Compound & Space group & System & Theory & Average volume per atom [Å³ per atom] & experiment \\
\hline
RhNiTlCl$_6$ & No. 162 & - & rev-vdW-DF2 & 25.5 & - \\
Mo$_5$V$_3$ & No. 229 & - & TM & 14.7 & - \\
cesium silver bismuth chloride double perovskite & No. 225 & - & PBEsol & 30.4 & volume 31.43 Å³/atom (293 K, diffraction) \\
Nb6NiPt & Pm-3 & - & r2SCAN & 16.8 & - \\
Zr$_3$HfO$_8$ & No. 121 & (100) in-plane biaxial strain of +1.5% & PET-OMat-S (machine-learned potential) & 11.8 & - \\
TiCu$_2$S$_2$Te & No. 44 & - & PBEsol & 20.4 & - \\
FeNaP & No. 129 & P = 3 GPa & r²SCAN-L & 15.0 & - \\
Sr2Rh4NiP3 & P-4m2 & -1% biaxial strain in the (100) plane & PBEsol & 16.2 & - \\
CH$_7$N$_7$O$_4$ & No. 7 & (001) in-plane biaxial strain of +1.5% & HSE06+D3 & 9.2 & unstrained CH7N7O4 (Pc): volume 9.59 Å³/atom (293 K, diffraction) \\
C$_{16}$H$_{20}$S$_2$ & No. 2 & P = 4 GPa & PBEsol+D3(BJ) & 7.2 & - \\
Al$_6$AgNiPt$_2$ & No. 156 & - & MACE-MPA-0 (machine-learned potential) & 15.9 & - \\
FeNi & No. 131 & input space group Pmmm, No. 47 & SevenNet-l3i5 (machine-learned potential) & 11.2 & FeNi (P4/mmm): volume 11.49 Å³/atom (diffraction) \\